DFT results

derived from displacements and Berry phases for the dielectric response (r²SCAN+U) predicts that CdNiP2O7 (C2) has an average polar-mode frequency ⟨ω⟩ of 102 cm-1.
vdW-DF3-opt2 predicts that Rh2Sn (Pnma) has a net magnetization of 0.00 μB/atom.
r2SCAN predicts that Y2CuAu (P21/m) has a bulk resistivity at room temperature of 43.5 micro-ohm cm.
r2SCAN predicts that VW (Pm-3m) has a volume per atom of 14.4 Å^3/atom.
Measurements on AlN (P63mc) find a thermal conductivity of 2.85 W/(cm K) (2H) and a thermal conductivity of 170 W/(m K) (manufacturer's data). r2SCAN gives wurtzite AlN (P63mc) a r2SCAN phonon thermal conductivity in the a direction at 300 K from Boltzmann transport theory of 341.64 W/(m K), a BTE-calculated b-direction phonon thermal conductivity κph at 300 K in r2SCAN of 341.64 W/(m K), a c-axis κ_lat at 300 K from first-principles Boltzmann transport (r²SCAN) of 308.54 W/(m K), a cutoff MFP giving half of the total lattice thermal conductivity at 300 K by the BTE with the r2SCAN meta-GGA of 261.9 nm, a mean κ_lat at 300 K with no phonon–isotope scattering (r2SCAN phonon BTE) of 330.93 W/(m K) and a τ_4ph⁻¹/τ_tot⁻¹ for heat-carrying modes (r2SCAN-BTE, T = 300 K) of 2.0 %.
AMSET without the carriers' screening of phonons (r²SCAN's bands fitted to HSE06's, with spin-orbit coupling) gives Mg2BN2Br (C2/c) a μh (AMSET, 600 K) of 1 cm²/Vs, a peak thermoelectric power factor (PF) for holes calculated with AMSET at 600 K of 1.9 μW/(cm K²), a thermoelectric power from AMSET for 10¹⁹ holes/cm³ at 600 K of 524 uV/K, a peak p-type ZT at 600 K with an assumed lattice thermal conductivity of 0.11, an AMSET-calculated p-type mobility at 600 K along the axis with the second-highest mobility of 1 cm²/Vs and an intrinsic hole–polar-phonon scattering rate at 600 K of 1000.9 per ps.
HSE06 with spin-orbit coupling predicts that LaAu3Ga4 (P4/mmm) has an Eg (HSE06+SOC) of 0.00 eV and an E_inv (HSE06, negative for inverted bands) of -1.52 eV.
r2SCAN gives Co2V2O7 (cobalt pyrovanadate) (P21/c) a max. atomic moment of 2.50 μB, a saturation magnetization of 0.00 T and an energy of the lowest non-ferromagnetic order relative to the ferromagnetic state of -6 meV per magnetic atom.
r²SCAN, from the optical spectrum predicts that Nb2AuAl3 (P63/mmc) has a conduction-electron plasma energy of 2.52 eV.
Ziman's formula (on r²SCAN's electron-phonon coupling, with PBEsol's spin-orbit correction) predicts that TiTa2C3 (Immm) has a phonon-limited TCR at 300 K (r2SCAN, including any SOC correction) of 0.434 % per K.
r²SCAN+rVV10 gives MgZn2Se3 (Cmc21) a volumetric mass density of 4.59 g/cc, an E_compound − E_competing phases of 19 meV per atom and an energy of cohesion of 3.24 eV atom⁻¹.
r²SCANh predicts that W17O47 (P2/m) has a volumetric mass density of 7.55 g/cc.
PBEsol gives RbOs2O6 (Fd-3m) a net magnetization of 0.00 μB/atom.
r2SCAN gives Fe6SiB2 (Immm) a computed E_gap of 0.00 eV.
In the lab, Si3N4 (cubic spinel, Fd-3m) shows a band gap of 4.8 eV (powder, soft X-ray absorption and emission spectroscopy). an optimally tuned hybrid gives β-Si3N4 (P63/m) a computed E_gap of 6.78 eV.
r2SCAN gives ErRh2Si2 (I4/mmm) a frequency increase Δω of the highest Raman mode on a linear contraction of 1% of 34.3 cm-1.